r²SCAN run on cubic CaSO4 [F-43m], [111] axis strained uniaxially by +2% finished: volume per atom = 25.5 Å³ per atom [experimental value: unstrained CaSO4 (Cmcm): volume = 12.72 Å³/atom (diffraction)]
r²SCAN run on BeZnS2 [R3m] finished: volume per atom = 17.0 Å³ per atom
GFN1-xTB (tight binding) run on orthorhombic ordered GaP0.5As0.5 [Cmm2], [100] axis strained uniaxially by -3% finished: volume per atom = 22.8 Å³ per atom
r2SCAN+D3(BJ)-ATM run on trigonal aluminum gallium phosphide (Al5GaP6) [P31m], +1.6% (0001) biaxial strain finished: volume per atom = 20.8 Å³ per atom
GGA-PBE run on trigonal ordered Ta0.75Nb0.25N [P3m1] finished: volume per atom = 13.2 Å³ per atom
revTPSS run on Hf2SnGeO8 [Immm], +1% biaxial strain in the (100) plane finished: volume per atom = 11.9 Å³ per atom
DFT-LDA run on tetragonal intermetallic RuCu2Al6 [I4/mmm], under an applied pressure of 4.5 GPa finished: volume per atom = 15.1 Å³ per atom
PET-MAD-S 1.6 (machine-learned potential) run on tetragonal ordered Cs0.5Rb0.5PbBr3 [P4/mmm] finished: volume per atom = 41.6 Å³ per atom
r²SCAN run on tetragonal lead tin selenide (PbSn4Se5) [I4/mmm] finished: volume per atom = 27.7 Å³ per atom
PET-OMat-S (machine-learned potential) run on hexagonal cesium gold telluride (Cs3AuTe) [P6_3/mmc] finished: volume per atom = 67.5 Å³ per atom
PBE+D3(BJ) run on In5Al3P4As4 [Cm] finished: volume per atom = 24.9 Å³ per atom
GGA-PBEsol run on rhombohedral Ca2NI [R-3m] finished: volume per atom = 22.1 Å³ per atom
GGA-PBEsol run on tetragonal ordered NiZnSb0.5As0.5 [P4mm], [001] axis strained uniaxially by -1.5% finished: volume per atom = 14.5 Å³ per atom
GGA-PBEsol run on monoclinic intermetallic AgAl3 [C2/m], -1.6% (001) biaxial strain finished: volume per atom = 16.0 Å³ per atom
GGA-PBE run on Ce2CdSnO6 [R3] finished: volume per atom = 16.0 Å³ per atom
GGA-PBE run on TaCoNiAl [P4mm] finished: volume per atom = 13.0 Å³ per atom
PBE+D3(BJ) run on monoclinic ordered MoSe0.25Te1.75 [Pm] finished: volume per atom = 23.6 Å³ per atom
GGA-PBEsol run on rock-salt ScN finished: volume per atom = 11.1 Å³ per atom [experimental value: volume = 11.39 Å³/atom (diffraction)]
GGA-PBE run on trigonal scandium aluminum arsenide (ScAlAs2) [P3m1], under an applied pressure of 4 GPa finished: volume per atom = 24.7 Å³ per atom
GGA-PBEsol run on orthorhombic CdSnSSe [Amm2], under an applied pressure of 6 GPa finished: volume per atom = 20.8 Å³ per atom
GGA-PBE run on tetragonal scandium vanadium iridium boride (Sc2VIr5B2) [P4/mbm] finished: volume per atom = 13.6 Å³ per atom [experimental value: volume = 13.45 Å³/atom (diffraction)]
MACE-MPA-0 (machine-learned potential) run on thortveitite-type Cd2As2O7 [C2/m] finished: volume per atom = 14.5 Å³ per atom [experimental value: volume = 13.55 Å³/atom (293 K, diffraction)]
GGA-PBE run on trigonal ordered ZnSe0.75Te0.25 [P3m1] finished: volume per atom = 25.0 Å³ per atom
PET-OMat-S (machine-learned potential) run on Co4Ni4Si3Ge [Pm] finished: volume per atom = 11.0 Å³ per atom